Task: estimate the DFT (LDA) result for tetragonal Nb4CN2 (I4/mmm).
Answer: average volume per atom 11.8 Å³/atom

Q: What does SevenNet-l3i5 (machine-learned potential) give for TiAl (P-3m1)?
A: The average volume per atom is 16.7 Å³/atom.

Task: estimate the DFT-r2SCAN result for trigonal Cu2Al3 (P-3m1) (biaxially strained by -2% in the (0001) plane).
Answer: calculated electronic band gap 0.00 eV

Q: What does GLLB-SC give for tetragonal KNa2CuO2 (I4mm) (under 12 GPa pressure)?
A: The calculated electronic band gap is 4.40 eV.

Q: What does DFT-r2SCAN give for sudburyite (PdSb) (P63/mmc)?
A: The density of states N(E) averaged over approximately EF ± 0.2 eV is 0.436 states/eV per atom, the average Fermi velocity is 8.042 10⁵ m/s, the direction-averaged Drude plasma frequency is 6.862 eV, the unscreened plasma energy in the basal plane is 6.885 eV, the intraband plasma energy for polarisation parallel to the c axis is 6.816 eV and the bulk resistivity × MFP, directional mean is 10.22 10⁻¹⁶ Ω m².

Task: estimate the DFT-PBE result for tetragonal TaAgCo2 (P4/mmm).
Answer: average Fermi velocity 3.881 10⁵ m/s, G_Hill 97.61 GPa, Young's modulus (Voigt–Reuss–Hill average) 253.0 GPa, elastic modulus C11 318.2 GPa, elastic modulus C12 117.8 GPa and elastic modulus C13 176.1 GPa

In experiments on InCl (P213), the volume is 29.56 Å³/atom (diffraction).
Q: What does DFT-PBEsol give for orthorhombic indium monochloride (InCl) (Cmcm)?
A: The average volume per atom is 27.6 Å³/atom.

Task: estimate the DFT-PBEsol result for rhombohedral AlBN2 (R3m) (biaxially strained by -1.5% in the (0001) plane).
Answer: cell parameter a 2.801 Å, c 28.11 Å, calculated density 3.433 g/cm³, mean nearest-neighbor separation 1.647 Å, distance from nitrogen to the closest atom in its first coordination shell 1.518 Å and longest N–X distance (X = first-shell neighbor) 1.885 Å

Q: What does PET-OMat-S (machine-learned potential) give for ZrO2 (P42/nmc) (+1% uniaxial strain along [110])?
A: The E_strain is 1.352 meV per atom and the longitudinal stress in uniaxial tension (+) or compression (−) is 3.782 GPa.

Task: estimate the GFN1-xTB (tight binding) result for Al2GaP2As (I-4m2) (remark: without LO-TO splitting).
Answer: highest phonon wavenumber at q = 0 (without LO–TO splitting) 400 cm-1

Task: estimate the DFT-PBEsol result for tetragonal MoTaW2 (P4/mmm) (fixed TiTaW2 cell).
Answer: phonon-limited basal-plane resistivity at room temperature 3.984 μΩ·cm, phonon contribution to the c-axis resistivity at room temperature 4.050 μΩ·cm, λ 0.181 and electron MFP at room temperature 26.62 nm

Task: estimate the DFT-PBE result for strontiofluorite (strontium difluoride).
Answer: average electron effective mass 0.52 m₀

Task: estimate the DFT-r2SCAN result for fluorite-type AuGa2 (remark: without LO-TO splitting).
Answer: highest phonon wavenumber at q = 0 (without LO–TO splitting) 148 cm-1

In the lab, RhSe2 (Pa-3) shows a volume of 17.84 Å³/atom (diffraction).
Q: What does PET-OMAD-S (machine-learned potential) give for tetragonal rhodium diselenide (RhSe2) (P42/mnm)?
A: The average volume per atom is 20.1 Å³/atom.

When LuPO4 (I41/amd) is measured, the bulk modulus is 169.3 GPa (Hill average of elastic constants measured by Brillouin scattering).
Q: What does DFT-PBEsol give for zircon-type lutetium orthophosphate?
A: The K0 is 157 GPa.

Experiment gives RbLuS2 (R-3m) a volume of 26.25 Å³/atom (293 K, diffraction).
Task: estimate the DFT-r2SCAN result for rhombohedral RbLuS2 (R-3m).
Answer: average volume per atom 26.2 Å³/atom

Task: estimate the MACE-MPA-0 (machine-learned potential) result for NiCuAl (P3m1).
Answer: heat of formation -0.16 eV per atom

Measurements on ScCuO2 (3-layer polytype, R-3m) at ambient pressure find an optical gap of 3.88 eV (powder, UV-vis absorption spectra).
Task: estimate the revPBE result for delafossite ScCuO2 (R-3m) (under 5 GPa pressure).
Answer: calculated electronic band gap 2.23 eV

Task: estimate the SevenNet-l3i5 (machine-learned potential) result for tetragonal potassium tetrabromopalladate (K2PdBr4) (P4/mmm) (under uniaxial strain of +3% in the [001] direction, other dimensions fixed).
Answer: E_strain 1.842 meV per atom and longitudinal stress in uniaxial tension (+) or compression (−) 0.528 GPa

Task: estimate the DFT-r2SCAN result for Ga2AlP3 (P3m1).
Answer: average electron effective mass 0.38 m₀

As measured, NbIr3 (Pm-3m) has a volume of 14.75 Å³/atom (diffraction).
Q: What does DFT-PBEsol give for L12 NbIr3?
A: The average volume per atom is 14.6 Å³/atom.

Task: estimate the DFT-PBE result for B2 YZn ((001) biaxial strain, ε∥ = +2%, ε⊥ = 0).
Answer: density of states N(E) averaged over approximately EF ± 0.2 eV 1.123 states/eV per atom, average Fermi velocity 3.001 10⁵ m/s, E_strain 7.688 meV per atom and mean in-plane stress (negative in compression) 2.712 GPa

When BPO4 (I-4) is measured, the volume is 10.38 Å³/atom (diffraction).
Q: What does optB88-vdW give for cristobalite-type BPO4 (I-4)?
A: The average volume per atom is 10.4 Å³/atom.

Task: estimate the DFT-PBEsol result for NbTa2C3 (P-3m1).
Answer: resistivity–mean free path product in the basal plane 7.309 10⁻¹⁶ Ω m², c-axis resistivity scaling figure of merit (ρ0λ) 7.672 10⁻¹⁶ Ω m², Poisson's ratio from the Hill-averaged bulk and shear moduli 0.224, longitudinal acoustic velocity (polycrystalline average) 7.187 km s⁻¹, transverse sound velocity vt of the polycrystalline aggregate 4.289 km s⁻¹ and Debye temperature from elastic constants 636.1 K